Within DFT (PBE), B₂Fe₂Y (space group I4/mmm, No. 139) (compare: mixture) is found to have a V_atom (PBE) of 12.29 Å3/atom, a PBE formation energy of -0.452 eV atom⁻¹ and a PBE maximum on-site magnetic moment of 0.68 μB.
Within DFT (PBE), PtBrCl (space group P-1) (compare: mixture) is found to have a V_atom (PBE) of 31.03 Å3/atom and a PBE formation energy of -0.319 eV atom⁻¹.
Within DFT (PBE), B₂MnO₄ (space group C2/c, No. 15) (compare: mixture) is found to have a V_atom (PBE) of 8.63 Å3/atom, a PBE formation energy of -2.073 eV atom⁻¹ and a PBE maximum on-site magnetic moment of 4.12 μB.
Within DFT (PBE), O₁₅Sr₃Ta₅ (space group P4/mmm, No. 123) (compare: mixture) is found to have a V_atom (PBE) of 13.92 Å3/atom and a PBE formation energy of -2.983 eV atom⁻¹.
Measurements on Al5C3N (P63mc) find a volume of 11.22 Å³/atom (diffraction). Within DFT (PBE), Al₅C₃N (space group P6₃mc, No. 186) (compare: mixture) is found to have a V_atom (PBE) of 11.50 Å3/atom and a PBE formation energy of -0.325 eV atom⁻¹.
Within DFT (PBE), C₉CaNa (space group P3̄m1, No. 164) (compare: mixture) is found to have a V_atom (PBE) of 12.51 Å3/atom and a PBE formation energy of -0.006 eV atom⁻¹.
SrNi5Sb3 (space group Cmcm) (compare: mixture) was studied in DFT (PBE), where its V_atom (PBE) equals 18.27 Å3/atom and its PBE formation energy equals -0.350 eV atom⁻¹.
AlBO₄Sr (space group P2₁2₁2₁, No. 19) (compare: mixture) was studied in DFT (PBE), where its V_atom (PBE) equals 11.75 Å3/atom and its PBE formation energy equals -2.845 eV atom⁻¹.
Within DFT (PBE), TiTa8Te (space group P4/nmm) (compare: mixture) is found to have a V_atom (PBE) of 19.33 Å3/atom and a PBE formation energy of -0.119 eV atom⁻¹.
Rb2Sc2SnSe5 (space group P21/m) (compare: mixture) was studied in DFT (PBE), where its V_atom (PBE) equals 32.50 Å3/atom and its PBE formation energy equals -1.354 eV atom⁻¹.
Within DFT (PBE), AgF₆NaTi (space group P3̄1c, No. 163) (compare: mixture) is found to have a V_atom (PBE) of 15.35 Å3/atom and a PBE formation energy of -2.759 eV atom⁻¹.
Within DFT (PBE), Ru8B7P (space group Amm2) (compare: mixture) is found to have a V_atom (PBE) of 10.61 Å3/atom and a PBE formation energy of -0.328 eV atom⁻¹.
Ca₂(OH)₄·3H₂O (space group C2, No. 5) (compare: mixture) was studied in DFT (PBE), where its V_atom (PBE) equals 9.54 Å3/atom and its PBE formation energy equals -1.466 eV atom⁻¹.
Experiment gives Ir3Si (I4/mcm) a formation enthalpy of -36.7 kcal/mol (298 K). Within DFT (PBE), Ir₃Si (space group I4/mcm, No. 140) (compare: mixture) is found to have a V_atom (PBE) of 13.99 Å3/atom and a PBE formation energy of -0.373 eV atom⁻¹.
When LiCaBO3 (Pbca) is measured, the volume is 10.30 Å³/atom (diffraction). Within DFT (PBE), LiCaBO₃ (lithium calcium borate) (space group P6₃/m, No. 176) (compare: elements) is found to have a V_atom (PBE) of 11.69 Å3/atom and a PBE formation energy of -2.644 eV atom⁻¹.
In experiments on MnO2 (P42/mnm), the volume is 9.25 Å³/atom (diffraction). In experiments on MnO2 (amorphous), the formation enthalpy is -502.5 kJ/mol (298.15 K, precipitated). λ-manganese dioxide (compare: structure) was studied in DFT (PBE), where its V_atom (PBE) equals 11.16 Å3/atom, its PBE formation energy equals -1.615 eV atom⁻¹ and its PBE maximum on-site magnetic moment equals 2.51 μB.